Calculated properties

formula & symmetry & system & method & remark & result & lab value \\
\hline
LaFeRhGe$_{2}$ & I$\bar{4}$m2, #119 & - & DFT-r2SCAN & - & maximum atomic magnetic moment μ$_{max}$ 2.90 μ_B; μ_0M_s 0.00 T; abs(P(E$_{F}$)) 0.00 %; energy of the lowest non-ferromagnetic order relative to the ferromagnetic state -141 meV per magnetic atom & - \\
Ce$_{2}$ZnSb$_{4}$ & P$\bar{4}$m2, #115 & - & DFT-r2SCAN & - & magnetic moment 0.00 μ_B/atom & - \\
CaIn$_{2}$P$_{2}$ & P6$_{3}$/mmc, #194 & light: sun, lifetime: 1, gap: HSE06, bands: semilocal & HSE06, with r²SCAN's spin-orbit correction & - & calculated absorber band gap in the cell 1.12 eV & - \\
monoclinic Gd$_{2}$O$_{3}$ & - & - & DFT-r2SCAN & without scattering by spins & a-axis lattice thermal conductivity at 300 K (r2SCAN, phonon BTE) 3.04 W m-1 K-1; b-axis lattice thermal conductivity at 300 K from the Boltzmann transport equation with r2SCAN 3.41 W m-1 K-1; lattice thermal conductivity along [001] at 300 K obtained by solving the BTE with r2SCAN force constants 2.67 W m-1 K-1; isotopically pure average lattice thermal conductivity at 300 K (r2SCAN, BTE) 3.05 W m-1 K-1; largest eigenvalue of κ$_{lat}$ (r2SCAN, phonon BTE, T = 300 K) 3.41 W m-1 K-1 & Gd2O3 (Ia-3): thermal conductivity = 0.1 W/(cm K), or 10 W/(m K) \\
face-centered cubic Co & - & - & PBEsol, at 300 K with vibrations & - & PBEsol volume at 300 K including vibrational effects 10.55 Å³ per atom & volume = 11.13 Å³/atom (diffraction) \\
Bi2SnSe4 & R-3m & - & rev-vdW-DF2 & - & cell volume per atom 28.6 Å³ per atom & - \\
Mn$_{5}$As$_{4}$ & Cmc2$_{1}$, #36 & (130) surface plane & DFT-r2SCAN & - & surface energy γ 0.86 J m⁻² & - \\
MnCr(PO$_{4}$)$_{2}$ & P2$_{1}$/m, #11 & - & DFT-r2SCAN & - & energy of the first peak relative to the first inflection point 0.9 eV & - \\